- ZrWN2 (space group P-6m2): DFT-PBEsol theoretical energy band gap 0.00 eV
- Al3AsN2 (space group Cmc2_1): BLYP theoretical energy band gap 2.05 eV
- 1T-HfS2 (space group P-3m1), sheet, 1 layer: HSE06@PBE theoretical energy band gap 2.13 eV [experiment: HfS2 (P-3m1): band gap 2.06 eV (an indirect gap, at 20 K, by optical transmittance and thermoreflectance, on a single crystal)]
- AgI (space group F-43m): DFT-PBE theoretical energy band gap 1.34 eV [experiment: band gap 2.91 eV]
- (010)-oriented Ba2Sn surface (space group Pnma), 11.4 Å film: DFT-PBE theoretical energy band gap 0.21 eV
- (001)-oriented BC8 C surface, 4.5 Å film, hydrogen-capped: PBE0@PBE theoretical energy band gap 4.41 eV [experiment: bulk C (phase not stated): band gap 5.4 eV]
- RbLi2H3 (space group P-3m1): hybrid DFT (HSE06) (remark: doubtful: the cells may differ in a second way, such as a distortion that only some of them made, so their differences needn't come from the stated change) theoretical energy band gap 3.51 eV
- (010)-oriented Al4P3As surface (space group Cm), 5.9 Å film: DFT-PBE theoretical energy band gap 0.31 eV
- SnO (space group Pmn2_1), sheet, 4 layers: revTPSS theoretical energy band gap 1.47 eV [experiment: SnO (P4/nmm): optical gap 4.2 eV (nanostructure, 1 layer, electron energy-loss onset)]
- NbW2S6 (space group Cm), sheet, 1 layer: DFT (r2SCAN) theoretical energy band gap 0.00 eV
- Au, (111) film, about 12 Å thick, with Ag for the outermost Au: PW91 theoretical energy band gap 0.00 eV
- SrTiO3 (space group R3m): r2SCANh theoretical energy band gap 3.28 eV [experiment: SrTiO3 (cubic perovskite, Pm-3m): band gap 3.25 eV]